| Formula | Symmetry | System | Method | Remark | Highest zone-center phonon [cm-1] | measured |
|---|---|---|---|---|---|---|
| tetragonal Rb<sub>3</sub>ReO<sub>4</sub> | No. 121 | lattice fixed to that of Cs<sub>3</sub>ReO<sub>4</sub> | GGA-PBEsol | without LO-TO splitting | 820 | - |
| orthorhombic Ga<sub>2</sub>Al<sub>4</sub>N<sub>3</sub>As<sub>3</sub> | No. 25 | - | GGA-PBEsol | without LO-TO splitting | 616 | - |
| orthorhombic Na<sub>4</sub>Au<sub>2</sub>PSb | No. 38 | - | PET-OMat-S (machine-learned potential) | without LO-TO splitting | 308 | - |
| tetragonal CaAgZnSi<sub>2</sub> | No. 119 | - | HSE | without LO-TO splitting | 464 | - |
| trigonal B<sub>4</sub>P<sub>2</sub>AsSb | No. 156 | - | r²SCAN | without LO-TO splitting | 781 | - |
| orthorhombic hafnium zirconate (HfZrO<sub>4</sub>) | No. 65 | under an applied pressure of 3 GPa | r²SCAN | without LO-TO splitting | 812 | - |
| triclinic VNIBr<sub>3</sub> | No. 2 | - | DFT-LDA | without LO-TO splitting | 1064 | - |
| tetragonal FeNi<sub>2</sub>Cu | No. 123 | - | r²SCAN | without LO-TO splitting | 293 | - |
| ZnSbSe2S | P-1 | - | HSE06+D3(BJ) | without LO-TO splitting | 385 | - |
| monoclinic CsAgAsCl<sub>6</sub> | No. 5 | - | GGA-PBEsol | without LO-TO splitting | 286 | - |
| monoclinic Ga<sub>3</sub>AlP<sub>3</sub>Sb | No. 8 | - | r²SCAN | without LO-TO splitting | 415 | - |
| tetragonal TiSi<sub>4</sub>C<sub>5</sub> | No. 82 | - | GFN1-xTB (tight binding) | without LO-TO splitting | 737 | - |
| orthorhombic gold(II) fluoride (AuF<sub>2</sub>) | No. 64 | under uniaxial strain of +2% in the [001] direction, other dimensions fixed | vdW-DF2 | without LO-TO splitting | 421 | - |
| TiPt2S2Se4 | P3m1 | -1% biaxial strain in the (0001) plane | rVV10 | without LO-TO splitting | 307 | - |
| Ag3Cd2BiO6 | C2/m | -3% biaxial strain in the (010) plane, other dimensions held | GGA-PBEsol | without LO-TO splitting | 627 | - |
| monoclinic GaAlB<sub>2</sub>Sb<sub>4</sub> | No. 8 | - | r²SCAN | without LO-TO splitting | 552 | - |
| orthorhombic Ba<sub>3</sub>SiO | No. 74 | under an applied pressure of 3 GPa | GGA-PBEsol | without LO-TO splitting | 342 | - |
| rhombohedral ZnCrF<sub>6</sub> | No. 148 | - | LDA+U | doubtful: it relaxed to a cell whose proportions differ from the given one's by over 8%; without LO-TO splitting | 613 | - |
| 21R-carborundum | No. 160 | under uniaxial strain of +2.4% in the [1-100] direction | GGA-PBEsol | without LO-TO splitting | 930 | unstrained SiC (3-layer polytype, F-43m): highest zone-centre phonon 795 cm⁻¹ (Raman) |
| orthorhombic SrCaPt<sub>2</sub>Ga | No. 44 | - | SevenNet-0 (machine-learned potential) | without LO-TO splitting | 174 | - |
| 3R-NbSe2 | R3m | +1% biaxial strain in the (0001) plane, other dimensions held | BEEF-vdW | without LO-TO splitting | 266 | - |
| cubic TaRu<sub>2</sub>In | No. 225 | - | HSE12s | without LO-TO splitting | 246 | - |
| trigonal Cd<sub>2</sub>Be<sub>4</sub>S<sub>3</sub>Se<sub>3</sub> | No. 156 | - | PET-MAD-S 1.6 (machine-learned potential) | without LO-TO splitting | 646 | - |
| tetragonal Al<sub>2</sub>STe<sub>2</sub> | No. 109 | - | MACE-MPA-0 (machine-learned potential) | without LO-TO splitting | 433 | - |
| orthorhombic Au<sub>2</sub>GeTe<sub>3</sub> | No. 36 | - | rVV10 | doubtful: the cells may differ in a second way, such as a distortion that only some of them made, so their differences needn't come from the stated change; without LO-TO splitting | 192 | - |
| monoclinic GaAl<sub>3</sub>N<sub>3</sub>As | No. 6 | under uniaxial strain of +1.6% in the [100] direction, other dimensions fixed | PET-OMat-S (machine-learned potential) | without LO-TO splitting | 696 | - |
| monoclinic Li<sub>2</sub>AcAlSe<sub>3</sub>S | No. 8 | - | PET-OMat-S+D3(BJ) (machine-learned potential) | without LO-TO splitting | 436 | - |
| TiIrRhPt | Pmmm | -3% uniaxial strain along [100] | HSE | without LO-TO splitting | 241 | - |
| trigonal SnSiC | No. 164 | - | GGA-PBEsol | without LO-TO splitting | 837 | - |
| AlZnSn | P63mc | - | GGA-PBEsol | without LO-TO splitting | 215 | - |
| rhombohedral Ga<sub>7</sub>NSb<sub>6</sub> | No. 160 | - | PET-OMat-S (machine-learned potential) | without LO-TO splitting | 543 | - |
| orthorhombic ScGaAl<sub>2</sub>N<sub>4</sub> | No. 25 | - | GAM | without LO-TO splitting | 681 | - |